Formula	Symmetry	Case	Theory	Remark	Result	measured
AlB2-type niobium diboride	-	-1% uniaxial strain along [0001]	SevenNet-l3i5 (machine-learned potential)	-	lowest ω_opt(Γ) (< 0 if imaginary) 354.8 cm⁻¹	-
ordered Si0.5Ge0.5	I-4m2, No. 119	-	PET-OMAD-S (machine-learned potential)	-	V/N 16.6 Å³/atom	-
TaRhS4	-	two-dimensional structure	HSEsol	-	E_vac − E_CBM 5.37 eV	-
monoclinic hafnium dioxide	P21/c, No. 14	-1.5% biaxial strain in the (100) plane	DFT (PBE)	-	conduction-band effective mass 1.56 m0	-
barium triselenide	P-421m, No. 113	-3% uniaxial strain along [100]	PET-OMat-S (machine-learned potential)	-	ΔE vs. the undeformed cell 2.237 meV atom⁻¹; tension-positive uniaxial stress -0.807 GPa	-
MgSnN2	R3m	-	revPBE+D3(BJ)	-	lowest ω_opt(Γ) (< 0 if imaginary) 117.2 cm⁻¹	-
ordered Mg0.75Cd0.25O	Pm-3m, No. 221	+2% biaxial strain in the (110) plane, other dimensions held	DFT (PBEsol)	without LO-TO splitting	highest optical phonon frequency at Γ 540 cm⁻¹	-
Ba3Hf3Al2	P-4m2	at 6 GPa	DFT (PBE)	-	electronic density of states near the Fermi level (within about 0.2 eV) 1.159 states/eV per atom	-
4H-carborundum	-	+1.6% biaxial strain in the (11-20) plane, other dimensions held	DFT (PBEsol)	-	orientationally averaged effective hole mass (harmonic average) 0.664 m0; ΔE vs. the undeformed cell 8.469 meV atom⁻¹; ⟨σ_∥⟩ (tension positive) 8.738 GPa	unstrained SiC (4H, P63mc): hole mass = 1 m_e (300 K)
HfVN2	P4/mmm, No. 123	no spin	DFT-LDA	doubtful: it includes the strain energy of another functional's geometry	relative energy vs. FM start -55.78 meV per V atom	-
Mg3Zn3S5Se	P3m1, No. 156	-2.25% uniaxial strain along [11-20]	DFT (r2SCAN)	-	orientationally averaged effective hole mass (harmonic average) 0.476 m0; ΔE vs. the undeformed cell 2.740 meV atom⁻¹; tension-positive uniaxial stress -1.783 GPa	-
Cs4ZnCl6	Im-3m, No. 229	-	TPSS	-	orientationally averaged effective hole mass (harmonic average) 2.801 m0	-
VSn2Se6	P-3m1, No. 164	-	PBE+D3(BJ)	-	lattice parameter along the a axis 3.727 Å; lattice parameter c 17.46 Å; crystallographic density D_x 6.027 g/cm3; average nearest-neighbor distance 2.652 Å	-
L12 ScPt3	Pm-3m, No. 221	-	DFT (PBEsol)	-	lattice parameter along the a axis 3.953 Å; crystallographic density D_x 16.95 g/cm3; average nearest-neighbor distance 2.795 Å	a = 3.958 Å (diffraction)
GeBi2S2Te2	R3m, No. 160	at 1.5 GPa	rVV10	-	calculated smallest direct gap 0.206 eV	-
SrAuBi	P63/mmc, No. 194	-	DFT (PBE)	without LO-TO splitting	highest optical phonon frequency at Γ 119 cm⁻¹	-